crystal, space group, system, theory, remark, result, experiment
BW2, I4/mcm, "substitutional Ta on the W site, on 1 of 16 sublattice sites", SevenNet-0 (machine-learned potential), -, substitution energy -0.79 eV, -
GeSi2Sn, P3m1, "(11-20) slab, d_slab = 8.1 Å, hydrogen termination", DFT-PBE, -, electron affinity 3.20 eV, -
PbSb2O6-type O6Sb2Sr, -, "neutral O interstitial, supercell size: 27 atoms, reference: pure elements", DFT-PBE, -, formation energy 1.63 eV, -
GeO8Si3, C2, -, PBEsol+D3(BJ), -, calculated widest gap near the Fermi level 4.934 eV; calculated gap between filled and empty levels 4.934 eV, -
orthorhombic GeS, Pnma, "freestanding sheet, 3L", r2SCAN+rVV10, doubtful, hole mass (harmonic mean over directions) 0.430 m_e, -
zinc blende AlP, F-43m, "neutral Al monovacancy, supercell size: 32 atoms, chemical potential limit: P-rich", PET-OMat-S (machine-learned potential), -, formation energy 4.05 eV, -
Rh, Fm-3m, "neutral He in an interstitial position, supercell size: 27 atoms, reference: pure elements", r2SCAN+rVV10, -, formation energy 5.20 eV, -
I4MgPb, P-3m1, "neutral Mg monovacancy, 24-atom simulation cell", DFT (LDA), "doubtful: the moment doesn't fit the electron count, so bands are partly filled on this k-mesh", net spin moment of the cell 1.788 μB; largest spin moment on one atom 0.250 μB, -
CoFe2Ni, P4/mmm, -, EAM (force field), without LO-TO splitting, highest zone-center phonon frequency 297 cm-1, -
ZrO2, Pca21, -, HSE06@PBE, -, calculated band gap 5.89 eV, ZrO2 (phase not stated): band gap = 5.8 eV (gate oxide)
zinc blende AlAs, -, "(110) slab, film thickness 8.0 Å", HSEsol, -, electron affinity 4.07 eV, "AlAs (zincblende, F-43m): electron affinity = 3.5 eV (298 K)"
HgPbS2, R3m, -, LAK, -, calculated smallest direct gap 1.464 eV, -
alpha-BW, I4_1/amd, "(110) slab, film thickness 6.6 Å", DFT-PBEsol, -, calculated band gap 0.00 eV, "bulk BW (I41/amd): band gap = 0 eV (a metal, no gap)"
Sb2Se2Te, R3m, "freestanding sheet, 3L", PBE+D3(BJ), doubtful, ionization energy 5.36 eV, -
GeIPSn, -, freestanding sheet, DFT-PBEsol, -, electron affinity 4.14 eV, -
Sb4SeTe5, -, "substitutional Sn on the Sb site (next to 2 Se and 4 Te) in a sheet, on 1 of 8 sublattice sites", DFT-PBE, -, lattice constant a 4.273 Å; lattice constant b 7.382 Å; height between the outermost atoms 7.414 Å; mean distance from the doped site to its 6 nearest neighbours 3.047 Å; change in area per atom 0.071 %, -
Ge3Ti5, P6_3/mcm, "substitutional Mg on the Ti site (8-fold site), on 1 of 20 sublattice sites", DFT-PBEsol, -, density of states within about 0.4 eV of the Fermi level 0.752 states/eV per atom, -
Al2C2TiV3, P3m1, "(11-20) slab, film thickness 4.4 Å", DFT-PBEsol, -, surface energy 2.88 J/m2, -
CoGeNiSi, P2_1, "(100) slab, film thickness 9.2 Å", SevenNet-0 (machine-learned potential), -, surface energy 0.93 J/m2, -
scheelite-type O4SiZr, -, "(001) slab, film thickness 5.2 Å", HSE06@PBE, -, calculated band gap 6.25 eV, bulk O4SiZr (amorphous): band gap = 6.0 eV
dhcp Al, -, -, rSCAN, -, density of states within about 0.2 eV of the Fermi level 0.371 states/eV per atom; mean Fermi velocity 13.52 10⁵ m/s, -
W3Mo2, C2/m, "(100) surface, 10.6 Å film", vdW-DF-cx, -, work function 4.30 eV, -
Na2BrF, P4/mmm, "(110) surface, 8.4 Å film", HSE06@PBE, -, calculated smallest direct gap 6.045 eV, -
theta-Al2O3, C2/m, "(001) surface, 10.9 Å film", DFT-PBEsol, -, surface energy 1.66 J/m2, Al2O3 (phase not stated): mean surface energy = 0.9 J/m²
Mg5S6Zn, Cmmm, "neutral Mg monovacancy (site 2 of 3), 24-atom simulation cell", DFT-PBEsol, "doubtful: the moment doesn't fit the electron count, so bands are partly filled on this k-mesh", net spin moment of the cell 0.725 μB; largest spin moment on one atom 0.079 μB, -
KGeI3, R3m, -, PET-MAD-S 1.6 (machine-learned potential), -, volume 44.0 Å³/atom, -
CaSb2Zr, R-3m, -, PBE+rVV10L, -, density of states within about 0.2 eV of the Fermi level 0.253 states/eV per atom; mean Fermi velocity 5.898 10⁵ m/s, -
MoTi, Cmmm, "(010) slab, film thickness 7.0 Å", DFT-r2SCAN, -, work function 4.75 eV, -
B4V3, Immm, "(100) slab, film thickness 7.4 Å", DFT-PBEsol, -, surface energy 4.15 J/m2, -
C2LiMgNaO6, R3, -, DFT-PBE, -, bulk modulus 50 GPa, -
cubic Laves phase HfNi2, -, -, DFT-r2SCAN, -, formation energy -0.47 eV/atom, -
MoN2Ti, -, "thin (10-10)-oriented layer, with a thickness of about 7 Å", DFT-r2SCAN, -, density of states within about 0.2 eV of the Fermi level 0.555 states/eV per atom, -